Computed values

Within r2SCAN+rVV10, Y4TeSe5 in C2/m, No. 12 (remark: without LO-TO splitting) is found to have a highest zone-center phonon of 224 cm-1.
Within DFT-r2SCAN, Ag3Zn4F12 in Im-3 (remark: without LO-TO splitting) is found to have a highest zone-center phonon of 466 cm-1.
Ir5B4 in P6_3/mmc, No. 194 was studied in DFT-r2SCAN (remark: without LO-TO splitting), where its highest zone-center phonon equals 555 cm-1.
Cu3AsSeS3 in Cm, No. 8 was studied in DFT-r2SCAN (remark: without LO-TO splitting), where its highest zone-center phonon equals 315 cm-1.
Within DFT-r2SCAN, Hg2Rh in P4/mmm, No. 123 (remark: without LO-TO splitting) is found to have a highest zone-center phonon of 198 cm-1.
MoTa2SeS5 in Cm, No. 8 was studied in r2SCAN+rVV10 (remark: has imaginary modes; without LO-TO splitting), where its highest zone-center phonon equals 394 cm-1.
Within r2SCAN+U, Pb2MnV2O9H in P2_1/m, No. 11 (remark: has imaginary modes; without LO-TO splitting) is found to have a highest zone-center phonon of 3083 cm-1.
Zn2MnTeO6 in C2/c was studied in r2SCAN+U (remark: without LO-TO splitting), where its highest zone-center phonon equals 723 cm-1.
VCrMnO4 in Imma, No. 74 was studied in r2SCAN+U (remark: has imaginary modes; without LO-TO splitting), where its highest zone-center phonon equals 669 cm-1.
Within DFT-r2SCAN, RuAlBa2O6 in R-3m, No. 166 (remark: without LO-TO splitting) is found to have a highest zone-center phonon of 754 cm-1.
Within r2SCAN+rVV10, orthorhombic SiP2 in Pnma (remark: without LO-TO splitting) is found to have a highest zone-center phonon of 544 cm-1. In experiments on SiP2 (Pa-3), the highest zone-centre phonon is 485 cm⁻¹ (Raman scattering).
Within DFT-r2SCAN, IrMgY2O6 in P2_1/c, No. 14 (remark: without LO-TO splitting) is found to have a highest zone-center phonon of 688 cm-1.